r²SCAN gives tungsten diarsenide in C2/m ((001) in-plane biaxial strain of +1%) a calculated E_gap of 0.0 eV.
rVV10 predicts that TaMo2S5Se in P3m1 has a calculated E_gap of 0.0 eV.
HSE gives Au₃Ag₂ intermetallic in C2/m ((001) in-plane biaxial strain of +1.2%) a calculated E_gap of 0.0 eV.
revM11 predicts that Mg2CdO3 in P-3m1 (-0.8% biaxial strain in the (10-10) plane) has a calculated E_gap of 9.5 eV.
optPBE-vdW predicts that Mg₂O₂S₂Zr in Cm has a calculated E_gap of 2.2 eV.
HSE predicts that ordered Hf₀.₂₅Zr₀.₇₅Al in Cm has a calculated E_gap of 0.0 eV.
r²SCAN predicts that Mg3ZnSeTe3 in Cm has a calculated E_gap of 2.2 eV.
r2SCAN0 gives AlPSeZn in R3m ((0001) in-plane biaxial strain of +2.4%, no out-of-plane cell relaxation) a calculated E_gap of 3.8 eV.
HSE gives La2AsTe in P4/mmm (on the lattice of La2AsSe) a calculated E_gap of 0.0 eV.
r²SCAN predicts that molybdenum trioxide in Pbcm has a calculated E_gap of 1.6 eV. When MoO3 (orthorhombic alpha-MoO3, Pnma) is measured, the band gap is 3.2 eV.
HSE predicts that Ta2CSi in Pmc21 has a calculated E_gap of 0.0 eV.
HSE gives Ir₃PtCu₄ intermetallic in P4/mmm (with the lattice vectors of Ir₃PtAl₄) a calculated E_gap of 0.0 eV.
optPBE-vdW gives La₂NiPtZn intermetallic in Cm a calculated E_gap of 0.0 eV.
B3LYP predicts that Mg4BiPN6 in Cm has a calculated E_gap of 2.9 eV.
BEEF-vdW predicts that RhIrAl2 in Fm-3m has a calculated E_gap of 0.0 eV.
DD-RSH-CAM predicts that AlAsIn₃P₃ in Amm2 ((010) in-plane biaxial strain of +1.2%) has a calculated E_gap of 1.5 eV.